Simulation summary

LaYGa2O6 in P4/mmm, No. 123 / DFT (PBEsol) / length of lattice vector a 3.828 Å / c 7.649 Å / density ρ 6.865 g/cm^3 / mean distance to the closest neighbouring atom 2.063 Å / smallest first-neighbour distance of oxygen 1.887 Å / maximum first-shell bond length around oxygen 1.937 Å
YScN2 in P4/mmm, +1% uniaxial strain along [110] / vdW-DF2 / calculated direct gap E_g,dir 0.244 eV
Cd5S2SeTe2 in I-4m2, No. 119 / Stillinger-Weber (force field) / incompressibility 50 GPa
LaCu2InO4 in C2/m, No. 12, ε_biax = +2% in the (001) plane, all other strains zero / SevenNet-0 (machine-learned potential) / E(ε) − E(0) 9.500 meV/atom / average in-plane normal stress (+ tensile, − compressive) 4.460 GPa
ScGa2AlN4 in P-42m, No. 111, P = 12 GPa / DFT (PBEsol) / change in cell volume -5.824 %
Mn3Ir in P6_3/mmc, No. 194, +5.4% [1-100]/[0001] shear strain / r2SCAN meta-GGA / calculated band-gap energy 0.00 eV; vs lab value: unstrained Mn3Ir (L12 (AuCu3 type), Pm-3m): band gap = 0 eV (metallic, no gap)
NaMg4LaBi4 in P2/m, No. 10 / DFT (PBEsol) / effective mass of electrons 0.17 m_0
LiLaRu2O6 in P4/mmm / DFT (PBE) / density ρ 6.096 g/cm^3 / mean distance to the closest neighbouring atom 2.100 Å / length of lattice vector a 3.954 Å / c 7.738 Å / average distance from the Li site to its 12 nearest neighbors 2.864 Å
Rb6Ni2O5 in P4_2/mnm, No. 136 / PBE+U / net spin moment 0.00 μB/atom
Si2CO6 in C2, at 4 GPa / DFT-LDA / mean atomic volume 9.6 Å^3/atom
BiTaTe4 in P-6m2, No. 187 / PBE+D3(BJ) / DOS near E_F (about ±0.2 eV) 0.854 states/eV per atom
HfSnO4 in P2/c, No. 13, (010) plane strained biaxially by -3.6% / mBJ (remark: doubtful) / hole effective mass m_h* harmonically averaged over directions 3.342 m_0
NaLiCl2 in P4/mmm, No. 123 / DFT-LDA / calculated direct gap E_g,dir 5.549 eV
HfZr2SiO8 in C2/m, -2% uniaxial strain along [100] / HSE06@PBE / calculated direct gap E_g,dir 4.529 eV
MnFeNi6 in P4/mmm, No. 123 / BLYP (remark: doubtful: it includes the strain energy of another functional's geometry) / ΔH_f -0.12 eV atom⁻¹
Tl2CsScF6 in I4/m, No. 87 / DFT (PBEsol) / hole effective mass m_h* harmonically averaged over directions 1.435 m_0
Heusler LiAg2In in Fm-3m, No. 225, +2% strain applied along the [111] axis / r2SCAN meta-GGA / mean atomic volume 17.9 Å^3/atom; vs lab value: unstrained LiAg2In (Fm-3m): volume = 17.72 Å³/atom (diffraction)
Na2SrSnO4 in P-6m2 / MACE-MPA-0 (machine-learned potential) / elastic modulus C44 40.74 GPa / Voigt-Reuss-Hill Poisson ratio ν_VRH 0.374
Sn2SSe in R-3m, R-3m order with 25% unlike pairs / LAK (remark: doubtful: it includes the strain energy of another functional's geometry) / ΔH_f -0.29 eV atom⁻¹
pyrochlore Cd2Ta2O7, (001) plane strained biaxially by -1.5% / DFT (PBEsol) (remark: doubtful) / E(ε) − E(0) 5.627 meV/atom
L10 CoPt in P4/mmm / MACE-MPA-0 (machine-learned potential) / energy relative to the CuPt-type phase -53.79 meV/atom
SiO2 in P2_12_12_1, No. 19, (100) plane strained biaxially by +1.5% / DFT (PBE) / mean atomic volume 15.8 Å^3/atom; vs lab value: unstrained SiO2 (P212121): volume = 15.57 Å³/atom (diffraction)
AuCuSn2 in Pnnm / WC / mean atomic volume 20.7 Å^3/atom
Mg4SSeTe2 in Aem2, No. 39 / DFT (PBEsol) / calculated band-gap energy 2.08 eV
NaCu3F7 in C2/c, -3% biaxial strain in the (010) plane / DFT (PBE) (remark: doubtful) / maximum first-shell bond length around fluorine 1.943 Å / (010) out-of-plane strain 3.117 %
Mg7CdO8 in P2/m, No. 10 / r2SCAN+rVV10 / calculated band-gap energy 3.62 eV
BaTiO3 in Amm2, -2.4% uniaxial strain along [100] / PET-MAD-S 1.6 (machine-learned potential) / E(ε) − E(0) 4.821 meV/atom / tension-positive uniaxial stress -4.840 GPa
BiNbAs2Cl2 in P-6m2, No. 187 / optB88-vdW / mean atomic volume 23.3 Å^3/atom
BaAlSi in P-6m2, No. 187 / r2SCAN meta-GGA (remark: without LO-TO splitting) / highest phonon wavenumber at q = 0 (without LO–TO splitting) 417 cm-1
YCrGe3 in P6_3/mmc, No. 194 / r2SCAN meta-GGA / DOS near E_F (about ±0.2 eV) 0.346 states/eV per atom / near-E_F spin polarization -2.80 % / largest atomic spin magnetic moment 1.966 μB
LaAu in Cmcm, No. 63, (001) plane strained biaxially by -1% / r2SCAN meta-GGA / DOS near E_F (about ±0.2 eV) 0.664 states/eV per atom / average electron speed at the Fermi level 4.800 10⁵ m/s / E(ε) − E(0) 1.363 meV/atom / average in-plane normal stress (+ tensile, − compressive) -0.835 GPa
B2 InTe / DFT (PBE) / density ρ 6.963 g/cm^3 / mean distance to the closest neighbouring atom 3.349 Å / length of lattice vector a 3.867 Å / shortest In nearest-neighbor distance 3.349 Å; vs lab value: InTe (I4/mcm): density = 6.29 g/cm³ (298 K)